## rhombohedral potassium metaniobate (R3m)
r2SCAN meta-GGA results
remark: without LO-TO splitting
highest Γ-point phonon frequency: 591 cm⁻¹
measured: highest zone-centre phonon = 600 cm⁻¹ (A1(TO) frequency)

## tetragonal Cd3 Te4 Zn1 (P-4m2)
DD-RSH-CAM results
calculated minimum direct energy gap: 1.873 eV

## cubic Rh3 Sb1 (Pm-3m), +1.2% biaxial strain in the (001) plane
HSE06 hybrid DFT results
calculated E_gap: 0.00 eV

## hexagonal Ag5 Zn1 (P-6m2)
DFT (PBEsol) results
resistivity ρ at 300 K: 3.2 μΩ-cm

## tetragonal Al3 B1 N2 P2 (P-4m2)
OFR2 results
remark: doubtful
electron effective mass m*: 0.38 m0

## trigonal Hg4 Mg2 S1 Te5 (P3m1)
r2SCAN meta-GGA results
wavenumber of the lowest-lying optical phonon at the Brillouin zone centre (negative if imaginary): 14.53 cm⁻¹

## rhombohedral As1 Ga2 N1 (R3m), at 6 GPa
HSE06 hybrid DFT results
calculated E_gap: 0.00 eV

## monoclinic Cd1 O2 Se2 Zn3 (C2)
mTASK results
orientationally averaged effective hole mass (harmonic average): 1.660 m0

## orthorhombic antimony orthophosphate (SbPO4) (Cmcm)
SevenNet-l3i5 (machine-learned potential) results
ΔE_f: -1.87 eV per atom

## elemental silicon-I
GFN1-xTB (tight binding) results
average volume per atom: 22.0 Å3/atom
measured: volume = 20.02 Å³/atom (298 K, diffraction)

## NbSi4C5 (I-4)
PET-OMAD-S (machine-learned potential) results
wavenumber of the lowest-lying optical phonon at the Brillouin zone centre (negative if imaginary): 213.3 cm⁻¹

## orthorhombic Ag1 Ir1 Sc2 (Immm)
HSE06 hybrid DFT results
DOS near E_F (about ±0.4 eV): 0.466 states/eV per atom

## orthorhombic Au1 Cu1 K2 O4 (Amm2), on the lattice of Rb2CuAuO4
DD-r2SCANH results
calculated E_gap: 3.92 eV

## orthorhombic H1 Li1 O3 Pr2 (Immm)
mBEEF results
net magnetization: 0.57 μB per atom

## tetragonal Ni2 Rh1 Ta1 (I4/mmm)
r2SCAN meta-GGA results
remark: doubtful: the average over energy may be far from the value at the Fermi level itself, and can even change the other way
DOS near E_F (about ±0.2 eV): 0.764 states/eV per atom

## Sn9Si (I-4)
DFT (PBEsol) results
B_0: 45 GPa